DFT results

Al3B3As4Sb2 (P3m1)
functional: AM05
formation energy: 0.2 eV per atom

Li2TiN2 (P-3m1), -1.2% uniaxial strain along [1-100]
functional: hybrid DFT (HSE06)
calculated band gap Eg: 1.8 eV

TaV2C2 (R-3m)
functional: DFT (r2SCAN)
DOS within ~0.2 eV of EF: 0.493 states/eV per atom

Mg6RhIn2 (P-62m)
functional: MACE-MPA-0 (machine-learned potential)
mean atomic volume: 21 Å³/atom

VOsPt2 (P4/mmm)
functional: optB88-vdW
calculated band gap Eg: 0.0 eV

FeCo2Ga (Fm-3m)
functional: SCAN+rVV10
mean atomic volume: 11 Å³/atom
experiment: volume = 11.80 Å³/atom (diffraction)

VNb2TaC4 (Pmmm)
functional: r²SCAN+D3(BJ)-ATM
DOS within ~0.2 eV of EF: 0.400 states/eV per atom

ordered Mg0.5Zn0.5O (P-6m2), at 3 GPa
functional: PET-OMat-S (machine-learned potential)
mean atomic volume: 11 Å³/atom